Calculated properties

formula & space group & case & functional & remark & result & experiment \\
\hline
orthorhombic bismuth metasilicate & Cmc2_1 & -3% uniaxial deformation along [100], cell otherwise fixed & PET-OMAD-S+D3(BJ) (machine-learned potential) & - & strain energy 5.563 meV/atom; uniaxial normal stress (compression negative) -4.449 GPa & - \\
As2SSe2 & C2/m & - & MACE-MPA-0+D3(BJ) (machine-learned potential) & - & enthalpy of formation -0.15 eV atom⁻¹ & - \\
CaIn2PbI6 & R3 & - & PET-OMat-S (machine-learned potential) & - & G_VRH 4.05 GPa; Hill-averaged Young's modulus 11.12 GPa; elastic stiffness c11 20.39 GPa; elastic stiffness c12 14.17 GPa; elastic stiffness c13 11.91 GPa; elastic stiffness c33 17.55 GPa & - \\
Al2BAs3 & I-4m2 & biaxial ε∥ = +0.75%, (001) plane & DFT (r2SCAN) & - & strain energy 1.040 meV/atom; average in-plane normal stress (+ tensile, − compressive) 1.123 GPa & - \\
Al3P2Sb & I-4m2 & - & DFT (LDA) & - & cell volume per atom 22.6 A^3/atom & - \\
PtNiGa & P63/mmc & - & DFT (r2SCAN) & doubtful: the average over energy may be far from the value at the Fermi level itself, and can even change the other way & average DOS within approximately ±0.2 eV of the Fermi level 0.375 states/eV per atom & - \\
VTi3C2N2 & P4/mmm & - & hybrid DFT (HSE06) & - & theoretical band gap 0.00 eV & - \\
PtAl5 & P-3m1 & - & DFT (PBEsol) & - & product of resistivity and electron mean free path along the c direction 7.732 10⁻¹⁶ Ω m² & - \\
SrSc2HfO6 & P-3m1 & - & DFT (r2SCAN) & - & cell volume per atom 13.6 A^3/atom & - \\
MgTiRhAl & F-43m & - & PET-OMAD-S (machine-learned potential) & - & longitudinal acoustic velocity (polycrystalline average) 6.025 km/s; vt (polycrystal) 3.095 km/s; elastic Debye temperature θD 418.1 K & - \\
Y3GeTe2 & C2/m & - & DFT (r2SCAN) & - & cell volume per atom 28.2 A^3/atom & - \\
Ta2Nb2Pt & Cm & uniaxial [010] strain of +2.4% & DFT (r2SCAN) & without LO-TO splitting & highest optical phonon frequency at Γ 238 cm^-1 & - \\
Cu2CdSnTe4 & I-42m & uniaxial [100] strain of +0.75% & DFT (r2SCAN) & without LO-TO splitting & highest optical phonon frequency at Γ 186 cm^-1 & unstrained Cu2CdSnTe4 (I-42m): highest zone-centre phonon 196 cm⁻¹ (powder, Raman) \\
monoclinic Cu2SiS3 & - & +5.4% shear, axes [010] and [100] & MACE-MPA-0 (machine-learned potential) & without LO-TO splitting & highest optical phonon frequency at Γ 518 cm^-1 & - \\
Ba4CuAuO4Cl2 & C2/m & - & DFT (PBEsol) & - & average electron effective mass 0.85 mₑ & - \\
Y2Ag4Ga3Si & Amm2 & - & DFT (LDA) & doubtful: it includes the strain energy of another functional's geometry & enthalpy of formation -0.44 eV atom⁻¹ & - \\
ordered W0.8Mo0.2 & Fmmm & +2.4% uniaxial deformation along [010], cell otherwise fixed & PET-OMAD-S (machine-learned potential) & - & softest optical mode frequency at q = 0 (negative if unstable) 71.79 cm^-1 & - \\
Ti2As & I4/mmm & - & MS-B86bl & - & enthalpy of formation -0.88 eV atom⁻¹ & - \\
RbMoTeO6 & P312 & uniaxial [0001] strain of -1% & DFT (r2SCAN) & - & cell volume per atom 16.8 A^3/atom & - \\
orthorhombic magnesium silicon nitride & Pna2_1 & +2.25% (100) biaxial strain, out-of-plane dimension fixed & HISS & - & theoretical band gap 6.04 eV & unstrained MgSiN2 (Pna21): band gap 5.6 eV (X-ray emission and absorption) \\
TaTiVN3 & P-6 & - & BEEF-vdW & - & cell volume per atom 10.6 A^3/atom & - \\
HfPb2GeO8 & Cmm2 & - & DFT (r2SCAN) & - & average electron effective mass 0.22 mₑ & - \\
ZnCd2Se3 & P3m1 & -3% uniaxial strain along [0001], other dimensions held & DFT (LDA) & - & theoretical band gap 0.59 eV & unstrained ZnCd2Se3 (alloy, P63mc): band gap 1.99 eV (295 K, photoluminescence) \\
Au2AgNiIn2 & P-4m2 & - & r2SCAN+rVV10 & - & cell volume per atom 20.1 A^3/atom & - \\